Within DFT (PBEsol), the (101) surface of Ba2La4Sb3O2 (space group I4/mmm) (14.5 Å film) is found to have a workfunction of 2.4 eV.
Within v2-sregTM, the (010) surface of NbPtGe (space group Pnma, orthorhombic) (7.9 Å film) is found to have a workfunction of 4.5 eV.
Within HSE06 hybrid DFT, a substitutional Si impurity at the Nb site (Si_Nb) in niobium diboride (NbB2) (space group P-3m1, trigonal) (1 in 18) is found to have a substitution energy of 5.2 eV.
Within DFT (PBEsol), a neutral Si vacancy (9-fold site) in Zr3MoSi2 (space group Pmc21) (24-atom cell, from the pure elements) is found to have a formation enthalpy of 3.4 eV.
Within HSE06 hybrid DFT, a substitutional Mg impurity at the Zn site (Mg_Zn) (next to 4 Se) in HgZn3Se2Te2 (space group P3m1, trigonal) (1 in 12) is found to have a substitution energy of -1.2 eV.
A thin (100)-oriented layer of YNiSiN (about 7 Å thick (on the ordered crystal's own axes)) was studied in DFT-LDA, where its near-Fermi-level density of states (DOS, window half-width ≈ 0.2 eV) equals 0.543 states/eV per atom.
Within PBEsol+DMFT, the (100) surface of WCo3 (space group Pmmn, orthorhombic) (4.0 Å film) is found to have a largest long-lived d-shell local moment in the paramagnetic state of 0.467 μB, a largest equal-time local magnetic moment of any d shell of 1.529 μB and a mass enhancement m*/m of 1.763.
The (11-20) surface of lead metastannate (PbSnO3) (space group R-3, rhombohedral) (8.2 Å film) was studied in HSE06 hybrid DFT, where its calculated bandgap equals 4.2 eV. Measurements on bulk PbSnO3 (Fd-3m) find a band gap of 2.8 eV (powder, UV-vis diffuse reflectance).
Within DFT (PBEsol), BaSr2LaRuZnO8 (space group Amm2, orthorhombic) is found to have a V/N of 14 Å³/atom.
The (11-20) surface of LiBa2CuP2 (space group P-6m2, hexagonal) (4.3 Å film) was studied in HSE06 hybrid DFT, where its calculated bandgap equals 1.0 eV.
La2Ni4P3 (space group I-4m2, tetragonal) was studied in HSE06 hybrid DFT, where its calculated bandgap equals 0.0 eV.
The (110) surface of Co5GaAl4 (space group P4/mmm, tetragonal) (6.0 Å film) was studied in HSE06 hybrid DFT, where its workfunction equals 4.7 eV.
alpha-TiO (space group C2/m) was studied in OFR2 (remark: doubtful: the average over energy may be far from the value at the Fermi level itself, and can even change the other way), where its near-Fermi-level density of states (DOS, window half-width ≈ 0.4 eV) equals 0.414 states/eV per atom.
Within r2SCAN+SOC, the (11-20) surface of RbErO2 (space group R-3m) (3.4 Å film) is found to have a conduction band minimum below the vacuum level of 1.2 eV.
Within HSE03+SOC, W2CoPt (space group I4/mmm, tetragonal) is found to have a near-Fermi-level density of states (DOS, window half-width ≈ 0.2 eV) of 0.517 states/eV per atom and a mean magnitude of the group velocity on the Fermi surface of 5.692 10⁵ m/s.
Within DFT (PBEsol), Fe2Au4Pd3 (space group C2/m, monoclinic) is found to have a total magnetic moment per atom of 0.8 μB/atom.